DFT results

SiC (P21/m), at 2.5 GPa by r2SCAN -> cell parameter a 4.340 Å, lattice parameter b 2.915 Å, c-axis lattice parameter 6.599 Å, ρ_calc 3.190 g cm⁻³, nearest-neighbor distance averaged over all atoms 1.725 Å; vs observed: SiC (hexagonal, P63mc) at ambient pressure: density = 3.21 g/cm³ (293 K)
monoclinic C₆H₈N₂O₂ (#14), -1.2% biaxial strain parallel to (001) by r2SCAN+D3(BJ) -> cell parameter a 3.912 Å, lattice parameter b 8.783 Å, c-axis lattice parameter 8.948 Å, ρ_calc 1.548 g cm⁻³, nearest-neighbor distance averaged over all atoms 1.162 Å, minimum first-shell distance around N 1.286 Å; vs observed: C6H8N2O2 (P21/c): a = 3.997, b = 8.918, c = 8.925 Å (single crystal, 173 K, single-crystal X-ray diffraction, on the paper's own axes)
MoIrSi (P-62m) by PBEsol -> cell parameter a 6.169 Å, c-axis lattice parameter 3.839 Å, ρ_calc 12.45 g cm⁻³, nearest-neighbor distance averaged over all atoms 2.415 Å
hexagonal Sr₃PtIn₃Sn₂ intermetallic (#189) by r2SCAN -> cell parameter a 7.819 Å, c-axis lattice parameter 4.727 Å, ρ_calc 6.898 g cm⁻³, nearest-neighbor distance averaged over all atoms 3.059 Å, minimum first-shell distance around Pt 2.967 Å, longest Pt bond length in the first coordination shell 3.160 Å
rhombohedral Y₈Te₃ (yttrium telluride) (#166), at 8 GPa by r2SCAN -> cell parameter a 3.771 Å, c-axis lattice parameter 75.46 Å, ρ_calc 5.864 g cm⁻³, nearest-neighbor distance averaged over all atoms 3.120 Å, minimum first-shell distance around Y 2.955 Å, longest Y bond length in the first coordination shell 3.771 Å
cubic Ti₆NiIn intermetallic (#200), at 1.5 GPa by r2SCAN -> cell parameter a 5.056 Å, ρ_calc 5.920 g cm⁻³, nearest-neighbor distance averaged over all atoms 2.508 Å, average of the 12 shortest interatomic distances from the Ni site 2.798 Å
trigonal IrRhCoCu intermetallic (#156), parallel spins by PBEsol -> cell parameter a 2.646 Å, c-axis lattice parameter 8.352 Å, ρ_calc 13.69 g cm⁻³, nearest-neighbor distance averaged over all atoms 2.556 Å
tetragonal Mn₂FeGa intermetallic (#123) by PBEsol -> cell parameter a 3.816 Å, c-axis lattice parameter 3.186 Å, ρ_calc 8.428 g cm⁻³, nearest-neighbor distance averaged over all atoms 2.486 Å
monoclinic RbInAs (rubidium indium arsenide) (#12) by PBEsol -> cell parameter a 11.30 Å, lattice parameter b 4.377 Å, c-axis lattice parameter 8.001 Å, ρ_calc 4.693 g cm⁻³, nearest-neighbor distance averaged over all atoms 2.939 Å, ∠(a, c) of the conventional cell 100.3 deg
trigonal Co₃Pd₂Ni₃ intermetallic (#156) by PBEsol -> cell parameter a 2.567 Å, c-axis lattice parameter 16.34 Å, ρ_calc 10.07 g cm⁻³, nearest-neighbor distance averaged over all atoms 2.454 Å
Ti3Cu4 (I4/mmm), -1.6% uniaxial strain along [001] by r2SCAN -> cell parameter a 3.132 Å, c-axis lattice parameter 19.52 Å, ρ_calc 6.899 g cm⁻³, nearest-neighbor distance averaged over all atoms 2.577 Å, minimum first-shell distance around Cu 2.544 Å, longest Cu bond length in the first coordination shell 3.132 Å; vs observed: unstrained Ti3Cu4 (tetragonal, I4/mmm): a = 3.13, c = 19.94 Å
L10 FeNi (#123), at 2 GPa by PBEsol -> cell parameter a 2.457 Å, c-axis lattice parameter 3.526 Å, ρ_calc 8.934 g cm⁻³, nearest-neighbor distance averaged over all atoms 2.457 Å, minimum first-shell distance around Fe 2.457 Å, longest Fe bond length in the first coordination shell 2.475 Å; vs observed: FeNi (tetrataenite, P4/mmm) at ambient pressure: density = 8.28 g/cm³; FeNi (tetrataenite, tetraauricupride type, P4/mmm) at ambient pressure: a = 2.533, c = 3.582 Å (primitive tetragonal cell, Z=1)
tetragonal Ba₂CdSn₂O₇ (barium cadmium tin oxide) (#139), at 10 GPa by HSE06 -> cell parameter a 4.005 Å, c-axis lattice parameter 20.71 Å, ρ_calc 7.365 g cm⁻³, nearest-neighbor distance averaged over all atoms 2.149 Å, average of the 12 shortest interatomic distances from the Cd site 2.773 Å
tetragonal NiAl₄ intermetallic (#87), +2.4% biaxial strain parallel to (001) by r2SCAN -> cell parameter a 6.246 Å, c-axis lattice parameter 3.739 Å, ρ_calc 3.793 g cm⁻³, nearest-neighbor distance averaged over all atoms 2.685 Å, minimum first-shell distance around Al 2.683 Å, longest Al bond length in the first coordination shell 2.886 Å
tetragonal Ta₂Mn₃Al intermetallic (#123) by PBEsol -> cell parameter a 3.034 Å, c-axis lattice parameter 8.775 Å, ρ_calc 11.38 g cm⁻³, nearest-neighbor distance averaged over all atoms 2.585 Å, minimum first-shell distance around Ta 2.586 Å, longest Ta bond length in the first coordination shell 3.065 Å
triclinic C₁₈H₁₆Cl₂N₄Pd (#2), at 1.5 GPa by HSE06+D3 -> cell parameter a 6.861 Å, lattice parameter b 7.563 Å, c-axis lattice parameter 9.196 Å, ρ_calc 1.952 g cm⁻³, nearest-neighbor distance averaged over all atoms 1.200 Å, minimum first-shell distance around Cl 2.290 Å; vs observed: C18H16Cl2N4Pd (P-1): a = 7.166, b = 7.916, c = 9.529 Å (293 K, X-ray diffraction, on the paper's own axes)